Simulation summary

r2SCAN+U predicts that Co2OCl2 (Fddd) has a volume of 16.4 Å³ per atom.
r2SCAN+rVV10 predicts that Ba2SmInSe5 (Cmc21) has a formation energy of -1.94 eV per atom.
G0W0 with the Bethe-Salpeter equation (from r2SCAN) gives K2NiO3 (Imma) an energy of the lowest direct exciton by G0W0 and the Bethe-Salpeter equation of 1.54 eV and a binding energy of the lowest singlet exciton on G0W0's levels of 1.70 eV.
hybrid DFT (HSE06) gives Lu6PtI10 (P-1) a calculated least direct gap of 1.52 eV and a calculated band gap with spin-orbit coupling of 1.40 eV.
r2SCAN+rVV10 gives Na2PbCl4 (P4/mmm) a volume of 26.4 Å³ per atom.
DFT (PBE) predicts that Cs2Pd3S4 (Fmmm) has a formation energy of -0.78 eV per atom.
DFT (r2SCAN) gives CaPb2F6 (P-3) a calculated least direct gap of 5.50 eV.
DFT (r2SCAN) predicts that Tc3Al (P4/mmm) has a shear modulus of 90 GPa and a Young's modulus of 242 GPa.
r2SCAN+U+rVV10 predicts that CoSO4 (Pnma) has a volume of 11.2 Å³ per atom. Measurements on CoSO4 (Pnma) find a volume of 11.45 Å³/atom (diffraction).
DFT (r2SCAN) gives BaRhO3 (Cmcm) a volume of 13.3 Å³ per atom. As measured, BaRhO3 (P63/mmc) has a volume of 13.78 Å³/atom (diffraction).
DFT (r2SCAN) gives CeFe3Si2 (P6/mmm) (NSP calculation) a density of 7.30 g/cm³, a cohesive energy of 4.71 eV/atom and a states at Fermi level of 1.507 per eV per atom.
r2SCAN+D4 predicts that dimorphite (As4S3) has a volume of 26.9 Å³ per atom. In the lab, it shows a volume of 26.08 Å³/atom (diffraction).
DFT (r2SCAN) predicts that TbHg3 (Pm-3m) has a density of 13.24 g/cm³ and a states at Fermi level of 0.816 per eV per atom.
DFT (r2SCAN) predicts that Mn2PdBi2 (P63mc) has a formation energy of -0.18 eV per atom.
DFT (r2SCAN) predicts that Sr2ZrGeO6 (P4/mbm) has a density of 5.80 g/cm³, an energy above competing phases of 46 meV/atom and a cohesive energy of 6.03 eV/atom.
r2SCAN+U predicts that BaMnF4 (Cmc21) has a density of 4.66 g/cm³ and an energy above competing phases of -5 meV/atom. As measured, it has a density of 4.72 g/cm³ (orthorhombic, direct measurement).
DFT (r2SCAN) gives Be2CoO3 (Cc) a density of 4.22 g/cm³ and a cohesive energy of 5.75 eV/atom.
DFT (PBE) predicts that CaLa2P2Cl2 (R-3m) has a net magnetic moment of 0.00 μB per atom.
an optimally tuned hybrid (PBE-based) predicts that AcOF (R-3m) has a tuned share of exact exchange at short range of 25.8 % and a spread of the Wannier function that it's tuned on of 2.92 Å².
DFT (PBEsol) predicts that MnNiGe (F-43m) has a density of 7.50 g/cm³ and a states at Fermi level of 0.33 per eV per atom.
DFT (PBE) gives AlSbO4 (P21212) a volume of 10.4 Å³ per atom.
DFT (r2SCAN) gives Ti2Cu (I4/mmm) a formation energy of -0.12 eV per atom. Experiment gives Ti2Cu (I4/mmm) a formation enthalpy of -24.6 kJ/mol, or -0.08499 eV/atom (calorimetry).
r2SCAN+U predicts that AcFeTh2O6 (R-3m) has a formation energy of -3.52 eV per atom.
DFT (r2SCAN) gives hollandite KIr4O8 (C2/m) a calculated band gap of 0.00 eV.
r2SCAN+rVV10 gives AgCoS2 (R-3m) a volume of 16.9 Å³ per atom.
DFT (PBE) gives anatase HfO2 (I41/amd) (NSP calculation) a formation energy of -3.46 eV per atom. As measured, HfO2 (monoclinic, P21/c) has a formation enthalpy of -1140 kJ/mol (298 K).
HSEsol gives Zr4I5Br3 (Cm) a calculated band gap of 0.99 eV.
evGW0 from r2SCAN gives KNH2 (P21/m) a least direct gap by evGW0 of 5.43 eV.
DFT (PBE) predicts that NdMgAg2 (Fm-3m) has a volume of 22.9 Å³ per atom.
DFT (r2SCAN) predicts that CrIrSi (Pnma) has a formation energy of -0.64 eV per atom.
hybrid DFT (HSE06) gives BaPd2S4 (P21/m) a calculated least direct gap of 1.95 eV.
r2SCAN+U predicts that FeVO2(OH)2 (Fdd2) has a volume of 8.2 Å³ per atom.